First-principles data

- kagome-staircase nickel orthovanadate: r2SCAN+rVV10 volume per atom 10.4 Å^3/atom; vs observed: volume 10.65 Å³/atom (diffraction)
- ThSnN3 [Pbam]: r²SCAN volume per atom 15.0 Å^3/atom
- Fe2Na3O3N [P2_1, No. 4]: r²SCAN volume per atom 13.2 Å^3/atom
- KMo2As2 [I4/mmm]: r²SCAN volume per atom 22.2 Å^3/atom